{"formula": "Fe2TlS3", "sg": "Cmcm", "xc": "PBEsol", "electronic density of states near the Fermi level (within about 0.4 eV) [states/eV per atom]": 0.589}
{"formula": "B20 chromium monosilicide", "case": "(111) plane strained biaxially by +1.5%", "experimental value": "unstrained CrSi (P213): volume 12.33 Å³/atom (diffraction)", "xc": "PBEsol", "volume per atom [Å3/atom]": 12.0}
{"formula": "NiCo5Ge3", "sg": "P63/mcm", "case": "at 4 GPa", "xc": "LDA", "magnetic moment per atom [μB per atom]": 0.09}
{"formula": "orthorhombic Bi₉Cd₄Sr₉", "sg": "Pbam", "xc": "PBEsol", "volume per atom [Å3/atom]": 33.7}
{"formula": "Mg2ZnS2Se", "sg": "I4mm", "xc": "PBEsol", "m_e* [m0]": 0.39}
{"formula": "tetragonal AsCu₅Ti", "sg": "P4/mmm", "xc": "optPBE-vdW", "calculated VBM–CBM gap [eV]": 0.00}
{"formula": "orthorhombic Mo₃S₈W", "sg": "Imm2", "xc": "r2SCAN+D3(BJ)", "formation energy per atom [eV/atom]": -1.05}
{"formula": "monoclinic CH₅NS₂", "sg": "Pc", "case": "at 4 gigapascals", "xc": "HSE06+D3", "calculated minimum vertical band gap [eV]": 2.271}
{"formula": "cubic GaNiS₈W₄", "sg": "F-43m", "xc": "LDA", "remark": "doubtful: the average over energy may be far from the value at the Fermi level itself, and can even change the other way", "electronic density of states near the Fermi level (within about 0.4 eV) [states/eV per atom]": 0.435}
{"formula": "rhombohedral MnSb₄Se₈", "sg": "R-3m", "case": "(0001) plane strained biaxially by +1.6%", "xc": "HSE06", "calculated VBM–CBM gap [eV]": 0.00}
{"formula": "tetragonal cesium tetrafluoromanganate(II)", "sg": "I4/mmm", "xc": "PBEsol+U", "magnetic moment per atom [μB per atom]": 0.71}
{"formula": "triclinic C₄H₂₀B₄Cl₂N₂O₆", "sg": "P-1", "case": "uniaxially strained by +2.4% along [010]", "xc": "GW (G₀W₀@r2SCAN)", "calculated minimum vertical band gap [eV]": 7.209}
{"formula": "rhombohedral Ga₅In₂P₆Sb", "sg": "R3m", "xc": "HSE06", "volume per atom [Å3/atom]": 23.0}
{"formula": "AuPd2In2", "sg": "I4mm", "xc": "HSE06", "volume per atom [Å3/atom]": 18.6}
{"formula": "tetragonal Ni₂Si₂W", "sg": "I4/mmm", "xc": "r2SCAN", "lattice parameter a [angstrom]": 3.452, "c [angstrom]": 10.28, "density [g/cc]": 9.688, "avg. NN distance r_NN [angstrom]": 2.325}
{"formula": "tetragonal dicalcium stannate", "sg": "I4/mmm", "case": "at 16 gigapascals", "xc": "rigid-ion Morse (force field)", "shear modulus (VRH average) [GPa]": 74.84, "isotropic Young's modulus in the Voigt–Reuss–Hill (VRH) scheme [GPa]": 199.9, "elastic stiffness coefficient c11 [GPa]": 386.8, "elastic stiffness coefficient c12 [GPa]": 97.48, "elastic stiffness coefficient c13 [GPa]": 126.2, "elastic stiffness coefficient c33 [GPa]": 353.0}
{"formula": "orthorhombic SSeTe₂Zn₄", "sg": "Fmm2", "xc": "PBEsol", "relative energy vs. I-4 ordering [meV/atom]": 17.29}
{"formula": "cubic GaPtSr", "sg": "P2₁3", "xc": "r2SCAN", "lattice parameter a [angstrom]": 6.705, "density [g/cc]": 7.767, "avg. NN distance r_NN [angstrom]": 2.676}
{"formula": "rhombohedral CuPtSn₆", "sg": "R-3", "xc": "PET-OMAD-S (machine-learned potential)", "remark": "without LO-TO splitting", "highest-frequency Γ mode without LO–TO splitting [cm^-1]": 201}
{"formula": "orthorhombic NbPd₂", "sg": "Immm", "case": "(001) plane strained biaxially by +1.2%", "xc": "rMS-RPBEl", "calculated VBM–CBM gap [eV]": 0.00}
{"formula": "Sn7S2Se2Te3", "sg": "R-3m", "case": "on the lattice of Pb7S2Se2Te3", "xc": "r2SCAN", "avg. NN distance r_NN [angstrom]": 3.100, "average of the 6 shortest interatomic distances from the Sn site [angstrom]": 3.137}
{"formula": "hexagonal O₃RhSr", "sg": "P6₃/mmc", "xc": "r2SCAN", "589 nm reflectivity [%]": 16.08, "real refractive index (589 nm)": 2.333, "extinction coefficient k at 589 nm": 0.099, "real refractive index (193 nm)": 1.427}
{"formula": "stannite copper iron tin sulfide", "experimental value": "volume 19.91 Å³/atom (diffraction)", "xc": "PBEsol", "remark": "not the ground state", "volume per atom [Å3/atom]": 19.0}
{"formula": "BaGeBr6", "sg": "Fm-3m", "xc": "PET-MAD-S 1.6 (machine-learned potential)", "lowest Γ-point phonon frequency excluding acoustic modes (imaginary reported as negative) [cm^-1]": -48.17}